Computed values

compound, symmetry, case, theory, remark, calculated electronic band gap [eV], observed
Sr₂TiSnO₆, I4/m, -, HSE06 hybrid DFT, -, 4.46, -
V₂SnSiH₂, Pmm2, at the lattice parameters of V₂SnGeH₂, PW91, -, 0.00, -
WSeTe, P-6m2, -, r2SCAN meta-GGA, -, 0.76, -
Cs₂Cu₂Cl₃Br₃, Cm, "uniaxial strain ∥ [010]: +1.6%, transverse dimensions constant", DFT (PBEsol), -, 0.00, -
ZrSi₅C₆, P3m1, -, HSE06@PBE, -, 1.44, -
InGaAl₂Se₆, R3, +1.12% [0001]/[1-100] shear strain, HSE06@PBE, -, 0.97, -
MgZnO₂, P3m1, -, GW (G0W0 from PBE), -, 3.56, "Mg0.5Zn0.5O (alloy): band gap 4.5 eV (film, metastable solid solution)"
Pb4C3Ge, P-43m, "+1.5% uniaxial strain along [110], other dimensions held", DFT (PBE), -, 0.00, -
InTiF₄, P-43m, -, LAK, -, 0.00, -
Hf₂TiTaO₈, P2/m, -, LAK, -, 0.00, -
CdCuO2, P4/nmm, -, HSEsol, -, 0.00, -
zinc-blende gallium(III) antimonide, F-43m, -, LAK, -, 0.17, "band gap 0.67 eV (zincblende, 300 K)"
InP, P63/mmc, -, RPBE, -, 0.00, "InP (cubic (-43m), F-43m): band gap 1.35 eV"
Fe₂CuPt₃Ni₂, Pmmm, -, DFT (PBEsol), not the ground state, 0.00, -
Zn₃InScO₆, R3m, at the lattice parameters of Zn₃InAlO₆, DFT (PBE), -, 1.46, -
W₃Mo₅N₈, P-3m1, -1% (0001) biaxial strain, DFT (PBEsol), -, 0.00, -
rutile (titanium(IV) oxide), -, +3% (100) biaxial strain, DFT-LDA, -, 1.80, "unstrained TiO2 (rutile, P42/mnm): band gap 3.0 eV (bulk)"
strontium yttrium ruthenate (Sr₂YRuO₆), R-3, -, DFT-LDA, -, 0.00, -
ScInN₂, P4/mmm, -, HSE06 hybrid DFT, -, 1.66, -
InTlNSb, P3m1, -, DFT (PBE), -, 0.00, -
BaFe₂HfO₆, R3, -, DFT (PBE), -, 0.89, -
InAl₂N₃, Cm, -, HSE06@PBE, -, 2.81, -
CuInGeSe₄, I-4, -, GLLB-SC, -, 1.72, CuInGeSe4 (tetragonal): band gap 1.26 eV
elemental bismuth (Bi), -, ultrathin sheet, r2SCAN meta-GGA, -, 0.87, -
Nb₂SnO₆, P-3m1, -, GW (G0W0 from PBE), -, 1.97, Nb2SnO6 (C2/c): band gap 2.4 eV
ScAlN₂, P4/mmm, at the lattice parameters of ScGaN₂, PBE0, -, 2.69, -
β-iron monoselenide, P4/nmm, -, HSE06 hybrid DFT, doubtful, 0.00, -
Ta, Im-3m, -, optB86b-vdW, -, 0.00, "band gap 0 eV (a metal, no gap)"
zinc-blende carborundum, -, under 7.5 GPa pressure, GW (G0W0 from PBE), -, 2.22, "SiC (3C, F-43m) at ambient pressure: band gap 2.36 eV (300 K)"
orthorhombic perovskite barium metatitanate, -, -, TPSS, -, 2.43, BaTiO3 (tetragonal perovskite): band gap 3.2 eV (approximate value)
GaAlAs2, P-4m2, -, DFT (PBEsol), -, 1.06, -
InAlSb₂, P3m1, -, GW (G0W0 from PBE), -, 1.01, -